DFT results

compound; space group; system; method; remark; highest phonon wavenumber at q = 0 (without LO–TO splitting) [cm-1]; observed
ordered Pd2In0.5Ga0.5Al2; C2/m, no. 12; -2% uniaxial strain along [001]; r2SCAN; without LO-TO splitting; 336; -
tetragonal diplatinum silicide; -; +3.6% shear strain between [110] and [001]; optB88-vdW; without LO-TO splitting; 326; -
magnesium indium selenide; I-42m, no. 121; -; HISS; without LO-TO splitting; 286; -
rock-salt calcium monoselenide; -; -; PBEsol; without LO-TO splitting; 183; highest zone-centre phonon 168 cm⁻¹ (single crystal, infrared reflection)
Ag1 Cd1 La1 Sb2; P3m1, no. 156; at 2 GPa; PBEsol; without LO-TO splitting; 157; -
La3 Ru1 Zn2; P4/mmm, no. 123; -2.4% biaxial strain in the (001) plane, other dimensions held; r2SCAN; without LO-TO splitting; 139; -
Cd1 Pb1 Se2; R3m, no. 160; -; PBEsol; without LO-TO splitting; 184; -
B2 In2 P1 Sb3; P3m1, no. 156; -; PET-MAD-S 1.6 (machine-learned potential); without LO-TO splitting; 649; -
Ga2 Mg1 Se1 Te3; P1, no. 1; -; PBEsol; without LO-TO splitting; 269; -
BaPt2Zn2; I4/mmm; +1.12% shear strain between [100] and [001]; PBEsol; without LO-TO splitting; 174; -
In3Ga2Al2Sb7; I-4m2; -; r2SCAN; without LO-TO splitting; 321; -
C3 Ge3 Si2; Fmm2, no. 42; -; r2SCAN; without LO-TO splitting; 731; -
beta-wolfram; -; -; MACE-MPA-0 (machine-learned potential); without LO-TO splitting; 186; -
MgZnI3Br; P1; -; r²SCAN+D3(BJ); without LO-TO splitting; 309; -
Cs1 H2 I1; Pmmn, no. 59; -; r²SCAN+D3(BJ); without LO-TO splitting; 4347; -
Cs1 O2 Tl1; R-3m, no. 166; -2.25% biaxial strain in the (0001) plane; LDA; without LO-TO splitting; 434; -